Computed values

M-type YTaO4 by DFT-PBEsol => calculated smallest direct gap 4.174 eV; vs lab value: band gap = 5.0 eV (transmittance)
MgSi2O5(001) slab in Cmcm, #63, 4.8 Å thin film by DFT-HSE06 => calculated smallest direct gap 4.743 eV
LiScI4 in C2/m, sheet, 1 layer by MS2 => calculated smallest direct gap 1.981 eV
BaI4 in P-1, (100) surface, 23.0 Å film by DFT-HSE06 => calculated smallest direct gap 2.414 eV